Simulation summary

When NiCuAl4 [P-3m1] is calculated with MACE-MPA-0 (machine-learned potential), the ΔHf is -0.20 eV per atom. When Zr4Zn6Al3Sn3 [Fmmm] is calculated with r2SCAN, the ΔHf is -0.39 eV per atom. When V6W5Mo [Immm] is calculated with r2SCAN+SOC (remark: doubtful: it includes the strain energy of another functional's geometry), the ΔHf is -0.08 eV per atom. When YTaO4 (M' monoclinic, P2/c) is measured, the formation enthalpy is -2067 kJ/mol (powder, 298 K, oxide melt solution calorimetry with literature oxide enthalpies). We ran r2SCAN on YTaO4 [I41md] and found that its ΔHf is -3.49 eV per atom. When RbInSeS [P2/m] is calculated with r2SCAN, the ΔHf is -1.05 eV per atom. We ran PBEsol on Hf2ZrNbN3 [R3m] and found that its ΔHf is -1.43 eV per atom. We ran BEEF-vdW on Co2Ag5Al [P4mm] (remark: doubtful: it includes the strain energy of another functional's geometry) and found that its ΔHf is 0.13 eV per atom. We ran PBEsol on Ti2Co5Cu [I4/mmm] and found that its ΔHf is -0.26 eV per atom.